Simulation summary

## Li2BiSbO6 (R3)
DFT-PBEsol results
energy of formation: -1.54 eV per atom

## Ni₆CuAl (P4/mmm)
DFT-PBE results
remark: doubtful: it includes the strain energy of another functional's geometry
energy of formation: -0.17 eV per atom

## Nb3AsP2 (Fdd2)
DFT (LDA) results
energy of formation: -1.00 eV per atom

## ordered Cd₀.₅Zn₀.₅Ge₂O₅ (Amm2)
DFT-r2SCAN results
energy of formation: -1.65 eV per atom

## AuScBr₄ (C2/m)
DFT-r2SCAN results
remark: doubtful: it includes the strain energy of another functional's geometry
energy of formation: -1.36 eV per atom

## Cd₂Bi (P6/mmm)
PET-OMAD-S (machine-learned potential) results
energy of formation: 0.10 eV per atom

## TiPt₂NiSi₄ (Pm)
DFT-r2SCAN results
remark: doubtful: it includes the strain energy of another functional's geometry
energy of formation: -0.54 eV per atom

## monoclinic InSe
DFT-r2SCAN results
remark: doubtful: it includes the strain energy of another functional's geometry
energy of formation: -0.63 eV per atom
expt.: InSe (phase not stated): formation enthalpy = -118 kJ/mol (298.15 K)

## Zr₃PtSi₄ (Pm)
DFT (LDA) results
remark: doubtful: it includes the strain energy of another functional's geometry
energy of formation: -0.77 eV per atom

## Au₃Cu₃Sn₅Sb (P3m1)
DFT (LDA) results
remark: doubtful: it includes the strain energy of another functional's geometry
energy of formation: -0.13 eV per atom

## CuAlSSe (Pmm2)
DFT-r2SCAN results
energy of formation: -0.85 eV per atom

## Ni₅Te₈ (P3̄m1)
PET-OMat-S (machine-learned potential) results
energy of formation: -0.22 eV per atom

## SnPb₃Se₂Te₂ (Pm)
PET-OMat-S (machine-learned potential) results
remark: doubtful: it includes the strain energy of another functional's geometry
energy of formation: -0.44 eV per atom

## MgScTe2I (I-4m2)
DFT-PBE results
energy of formation: -0.93 eV per atom

## ordered PbTe₀.₅Se₂.₅ (C2/c)
LAK results
remark: doubtful: it includes the strain energy of another functional's geometry
energy of formation: -0.16 eV per atom

## Ti2PtPdSi2 (Pmn21)
DFT-r2SCAN results
energy of formation: -0.98 eV per atom

## AlSr₂VO₆ (P4/mmm)
TPSS results
remark: doubtful: it includes the strain energy of another functional's geometry
energy of formation: -2.89 eV per atom

## LaMnO₃ (R3̄c), FM
DFT-PBE results
remark: doubtful: it includes the strain energy of another functional's geometry
energy of formation: -2.73 eV per atom
expt.: LaMnO3 (Pnma): formation enthalpy = -1425 kJ/mol (298.15 K, experimental standard enthalpy)

## BaBi₂ (Cmcm)
LAK results
remark: doubtful: it includes the strain energy of another functional's geometry
energy of formation: -0.61 eV per atom

## RbIn₂CoF₁₀ (Pmma)
PBE+U results
energy of formation: -2.70 eV per atom

## ordered Ge₀.₅Si₂.₅N₄ (R3̄m)
PBEsol+D3(BJ) results
remark: doubtful: it includes the strain energy of another functional's geometry
energy of formation: -1.09 eV per atom

## Ti₃Ta₃Al₂C₄ (P3m1)
DFT-r2SCAN results
energy of formation: -0.82 eV per atom

## NaHSeO₄ (P2₁/c)
MACE-MPA-0+D3(BJ) (machine-learned potential) results
energy of formation: -1.28 eV per atom
expt.: NaHSeO4 (phase not stated): formation enthalpy = -821.4 kJ/mol (298 K)

## ordered CsPbCl₁.₅Br₁.₅ (P4mm)
PBEsol+D3 results
remark: doubtful: it includes the strain energy of another functional's geometry
energy of formation: -1.59 eV per atom

## WSTe (P6₃mc)
DFT-r2SCAN results
remark: doubtful: it includes the strain energy of another functional's geometry
energy of formation: -0.44 eV per atom

## SnGeBi₂Te₅ (R3m)
rev-vdW-DF2 results
energy of formation: -0.19 eV per atom

## ordered VSe₀.₅Te₁.₅ (P3m1)
DFT (LDA) results
remark: doubtful: it includes the strain energy of another functional's geometry
energy of formation: -0.37 eV per atom

## monoclinic Cr₃Se₄
DFT-PBEsol results
remark: doubtful: it includes the strain energy of another functional's geometry
energy of formation: -0.42 eV per atom

## MnZnTe₂ (Cm)
DFT (LDA) results
energy of formation: -0.17 eV per atom

## TaNbCN (Pm)
DFT-r2SCAN results
energy of formation: -0.51 eV per atom

## LaIn₆ (P4/nbm)
DFT-PBEsol results
energy of formation: -0.27 eV per atom

## Sr2FeH6 (Fm-3m)
DFT-PBE results
energy of formation: -0.51 eV per atom